Simulation summary

- Au2Ba3P4Zn2 in P-3m1, at 6 GPa: GGA-PBEsol volume 22.0 Å³ per atom
- Ba2SrTlO in P4/mmm: HSE volume 31.8 Å³ per atom
- Ga2Hf5O2Zr in Amm2: MACE-MPA-0 (machine-learned potential) volume 16.4 Å³ per atom
- CaEuFe4Si4 in Cmmm, -2% (010) biaxial strain: GGA-PBEsol volume 14.7 Å³ per atom
- Ni5Al6 in Immm: SCAN volume 12.3 Å³ per atom
- LiNbO3-type MgO3Ti, -1% (0001) biaxial strain: HSE volume 10.0 Å³ per atom; vs observed: unstrained MgO3Ti (R-3): volume = 10.26 Å³/atom (diffraction)
- Tl2Te5 in C2/m: GGA-PBEsol volume 33.0 Å³ per atom
- HfInPd2 in P4/mmm, [100] axis strained uniaxially by +1.5%: r²SCAN volume 18.2 Å³ per atom
- AuH3Na4 in Fmmm: SevenNet-0 (machine-learned potential) volume 18.0 Å³ per atom
- Ag2CoSc3 in Cmmm: r2SCAN+rVV10 volume 18.0 Å³ per atom
- delafossite CuLaO2: r²SCAN volume 18.1 Å³ per atom; vs observed: volume = 18.10 Å³/atom (diffraction)
- Mo2SSe3 in P3m1, +1.5% (0001) biaxial strain: PET-OMat-S+D3(BJ) (machine-learned potential) volume 19.6 Å³ per atom
- Hf4GaGeB2 in P-6m2: LDA volume 16.5 Å³ per atom
- Ta3V5 in P4/mmm: OFR2 volume 14.9 Å³ per atom
- BaCaNi2Si2 in P4mm: r²SCAN volume 23.4 Å³ per atom
- GaAl5As6 in Pmm2, +2.4% biaxial strain in the (001) plane: LDA volume 22.9 Å³ per atom
- tetragonal CsO2 in I4/mmm, -1.2% biaxial strain in the (001) plane: optB88-vdW volume 22.1 Å³ per atom; vs observed: unstrained CsO2 (I4/mmm): volume = 24.55 Å³/atom (diffraction)
- ZrIrNiSn in R3m, -1.2% uniaxial strain along [11-20]: GGA-PBEsol volume 16.4 Å³ per atom
- CsBe2I5 in C2: GAM volume 41.7 Å³ per atom
- Pt2SnY in P63/mmc: GGA-PBEsol volume 19.7 Å³ per atom
- KRhS2 in R3m: HSEsol+SOC volume 19.4 Å³ per atom
- CGeSi2 in Pmc21: GFN1-xTB (tight binding) volume 16.2 Å³ per atom
- Sr2AlTaO6 in P4/mmm, P4/mmm order with 67% unlike pairs: HSE volume 11.9 Å³ per atom
- Na2O in Fd-3m, +2% (111) biaxial strain: LDA volume 39.7 Å³ per atom; vs observed: unstrained Na2O (Fm-3m): volume = 14.25 Å³/atom (diffraction)
- F6MnSr2 in Cmce: SevenNet-0 (machine-learned potential) volume 15.8 Å³ per atom
- AlLa2Si2 in Immm: optB86b-vdW volume 23.2 Å³ per atom
- AuSn2Sr in Cmcm: r²SCAN volume 27.7 Å³ per atom
- AlRhRu2 in P4/mmm: optPBE-vdW volume 14.1 Å³ per atom
- HfRhP in Pnma, +3% biaxial strain in the (001) plane: HSE volume 15.4 Å³ per atom
- t-O2Zr: rigid-ion Morse (force field) (remark: doubtful) volume 11.0 Å³ per atom; vs observed: volume = 11.13 Å³/atom (diffraction)
- In2B2N3P in R3m: rev-vdW-DF2 volume 11.8 Å³ per atom
- Au2InSn in R3m: PET-OMat-S (machine-learned potential) (remark: doubtful: it relaxed to a cell whose proportions differ from the given one's by over 8%) volume 23.9 Å³ per atom